Computed values

compound, symmetry, system, functional, remark, result, experiment
MnPtSb, F-43m, "(110) surface, 8.8 Å film", LDA, -, E_vac − EF 4.65 eV, -
Al4CoCu2Ir, "P4mm, tetragonal", "Ge dopant on an Al site (next to 4 Cu and 4 Ir), with 25% germanium", WC, -, electronic DOS in a window of about ±0.4 eV centered on the Fermi energy 0.410 states/eV per atom; total spin moment ms of the cell 0.033 μB; largest local magnetic moment (spin contribution) 0.050 μB, -
LuNi4P2, "P4_2/mnm, tetragonal", "(001) facet, 7.1 Å thick layer", PBEsol, -, electronic DOS in a window of about ±0.2 eV centered on the Fermi energy 0.863 states/eV per atom, -
MgSe2Zn, "P3m1, trigonal", "(11-20) facet, 8.2 Å thick layer", LDA, -, ionization potential (IP) 6.24 eV, -
C2MoSi, "P6_3mc, hexagonal", -, PET-OMat-S (machine-learned potential), -, lowest zone-center optical phonon frequency (negative if imaginary) 74.98 1/cm, -
In2CS, P3m1, "(11-20) surface, 3.8 Å film", PBEsol, -, ionization potential (IP) 5.17 eV, -
GeHfN8Si2Sn2, "Pm, monoclinic", -, revPBE, doubtful: it includes the strain energy of another functional's geometry, formation energy -0.21 eV atom⁻¹, -
ZnSe, P4/nmm, "sheet, 4 layers", PBE+D3(BJ), -, ⟨dNN⟩ 2.518 angstrom, -
Ge2NiPd, "Pmn2_1, orthorhombic", "(100) facet, 14.3 Å thick layer", optB88-vdW, -, computed energy band gap 0.00 eV, -
GePt4Si3, "Pmn2_1, orthorhombic", "neutral vacant Pt site (site 3 of 3), 32-atom supercell", PBEsol, -, electronic DOS in a window of about ±0.4 eV centered on the Fermi energy 0.260 states/eV per atom, -
Al2CNZr4, "P-3m1, trigonal", "neutral Al self-interstitial, 32-atom cell, μi = μi(pure element)", PBEsol, -, formation enthalpy -0.35 eV, -
HfPSbTi, "P6_3mc, hexagonal", -, PBE, without LO-TO splitting, highest phonon wavenumber at q = 0 (without LO–TO splitting) 382 1/cm, -
Ag, Fm-3m, "Au substituting for Ag, 1 in 27", PBE, "doubtful: the k-mesh, or the interpolation on it, may be too coarse", electronic DOS in a window of about ±0.4 eV centered on the Fermi energy 0.297 states/eV per atom, -
NbIrSi, Pnma, "(001) surface, 10.9 Å film", r2SCAN, -, E_surf 2.99 J/m2, -
monoclinic NaOH, P21/m, "(010) surface, 10.1 Å film", MS2, doubtful: it includes the strain energy of another functional's geometry, E_surf 0.46 J/m2, -
zinc-blende GaP, F-43m, "(110) surface, 11.5 Å film", LDA, -, computed minimum vertical band gap 1.646 eV, "bulk GaP (F-43m): smallest direct gap = 2.78 eV (298 K, at zone centre)"
moganite (silica), -, "(001) facet, 3.4 Å thick layer", HSE06@PBE, -, computed energy band gap 6.74 eV, "bulk SiO2 (amorphous, fused silica): band gap = 9.0 eV (298 K)"
Co5Fe, "Cm, monoclinic", "Ru dopant on a Co site (site 6 of 10), with 3.33% ruthenium", PBEsol, -, electronic DOS in a window of about ±0.4 eV centered on the Fermi energy 1.284 states/eV per atom; spin polarization around the Fermi energy -16.58 %; total spin moment ms of the cell 56.95 μB; largest local magnetic moment (spin contribution) 2.334 μB, -
LaOS, "Cmce, orthorhombic", "(110) facet, 13.4 Å thick layer", PBEsol+D3(BJ), -, computed energy band gap 1.69 eV, "LaOS (Cmce): optical gap = 2.56 eV (the onset of absorption within the sulphur pairs, at an unstated temperature, by diffuse reflectance, on a powder)"
NbSe8Ta3, "P-6m2, hexagonal", "neutral Nb-on-Ta antisite defect (site 1 of 2), 36-atom cell, μi = μi(pure element)", LDA, doubtful: it includes the strain energy of another functional's geometry, formation enthalpy -0.25 eV, -
SrPb2Al3Ge3H3, R3, -, PBEsol, doubtful: the cell and its end members may not have kept one structure, alloy formation enthalpy from the P3m1 parent compounds SrAlGeH and PbAlGeH 6.077 meV per atom, -
alpha-aluminum fluoride, -, -, PBEsol, -, length of lattice vector a 4.941 angstrom; lattice parameter c 12.58 angstrom; density ρ 3.147 g/cm^3; ⟨dNN⟩ 1.818 angstrom; minimum nearest-neighbour distance 1.818 angstrom, "a = 4.925, c = 12.448 Å (diffraction), density = 3.07 g/cm³ (288 to 298 K)"
AlAs3GaIn, "P3m1, trigonal", "neutral Ga-on-Al antisite defect, 24-atom supercell", PBEsol, -, average outward displacement of the defect's nearest neighbors 0.007 angstrom; maximum host-atom displacement 0.013 angstrom, -
ScRu, R-3m, under +2% of biaxial strain in the (111) plane, r2SCAN, -, electronic DOS in a window of about ±0.4 eV centered on the Fermi energy 0.767 states/eV per atom, -